Calculated properties

## Cd6SSe2Te3 in Pmm2, no. 25
PET-OMAD-S (machine-learned potential) results
remark: without LO-TO splitting
highest zone-center phonon: 258 cm⁻¹

## WNb5Al2 in P-4m2, no. 115
PET-OMat-S (machine-learned potential) results
shear modulus (Hill average): 56.66 GPa
Young's modulus (Hill average): 152.0 GPa
elastic constant C11: 252.3 GPa
elastic constant C12: 113.4 GPa
elastic constant C13: 118.6 GPa
elastic constant C33: 231.9 GPa

## V2NiAl2B2 in Cmmm, no. 65
MACE-MPA-0 (machine-learned potential) results
volume: 10.8 Å³ per atom

## cubic perovskite AlBiO3
HSE06 results
theoretical band gap: 2.81 eV

## V2Pt3Zn in P4/mmm, no. 123, -0.8% biaxial strain in the (110) plane
r2SCAN results
density of states within about 0.2 eV of the Fermi level: 0.562 states/eV per atom
energy relative to the unstrained cell: 1.740 meV/atom
mean in-plane stress, positive in tension: -2.564 GPa

## YTaN2O in P4mm, no. 99, at 2.5 GPa
TPSSh results
theoretical band gap: 1.64 eV
expt.: YTaN2O (alloy, Pnma) at ambient pressure: band gap = 2.1 eV (diffuse reflectance)

## MgScBi in P4/nmm, no. 129
r2SCAN results
density of states within about 0.2 eV of the Fermi level: 0.734 states/eV per atom
shear modulus (Hill average): 25.30 GPa
Young's modulus (Hill average): 64.15 GPa
elastic constant C11: 77.38 GPa
elastic constant C12: 7.06 GPa
elastic constant C13: 42.19 GPa

## Hf5Ru3 in P4/mmm, no. 123
HISS results
lowest optical phonon at the zone centre (negative if imaginary): 55.53 cm⁻¹

## CoPt2Cu3 in Pmmm
r2SCAN results
formation energy: -0.12 eV per atom

## Hf6CuAuAl4 in I4/mmm, no. 139
optB88-vdW results
remark: doubtful: it includes the strain energy of another functional's geometry
formation energy: -0.35 eV per atom

## Sr3Bi2Se4Te2 in R-3m, no. 166
HSE06+D3(BJ) results
volume: 30.0 Å³ per atom

## HfZrTa4Mo2C6 in Pm, no. 6, +1.5% biaxial strain in the (010) plane
HSE06 results
density of states within about 0.4 eV of the Fermi level: 0.177 states/eV per atom
energy relative to the unstrained cell: 10.18 meV/atom
mean in-plane stress, positive in tension: 8.631 GPa

## FeIn4 in Im-3m
HSEsol results
remark: doubtful
volume: 23.4 Å³ per atom

## Ga3B2As5 in Imm2, no. 44
HSE06 results
formation energy: -0.19 eV per atom

## rhombohedral LaCuO3, -3% uniaxial strain along [0001]
PBEsol+DMFT results
largest lasting moment of a d shell in the paramagnet: 0.108 μB
largest instantaneous moment of a d shell: 0.938 μB
mass enhancement of the quasiparticles: 1.312

## MoRu4Al3 in P4/mmm
PET-OMAD-S (machine-learned potential) results
bulk modulus: 227 GPa

## Zr3Ir in Pm-3n, on the lattice of Nb3Ir
PBEsol results
density of states within about 0.2 eV of the Fermi level: 0.959 states/eV per atom

## chalcopyrite-type CuPN2, -1.6% uniaxial strain along [001]
HSE06 results
theoretical band gap: 3.34 eV

## K2Pb2AsP in R3m, no. 160
r2SCAN results
electron effective mass: 0.22 electron masses

## Zr3Fe8Zn in R3m, no. 160, spins alternating (11-20) planes
PBEsol results
magnetic moment: 0.03 μB per atom

## La2AgHg in Fm-3m
HSE06 results
formation energy: -0.44 eV per atom

## TaNb2Cr2N5 in Imm2, no. 44
TASK results
theoretical band gap: 0.00 eV

## SrLaAsSe in P2/m
r2SCAN results
theoretical band gap: 0.29 eV

## ZrPt7 in Fm-3m, +1.5% uniaxial strain along [111]
EAM (force field) results
energy relative to the unstrained cell: 1.060 meV/atom
uniaxial stress, positive in tension: 1.360 GPa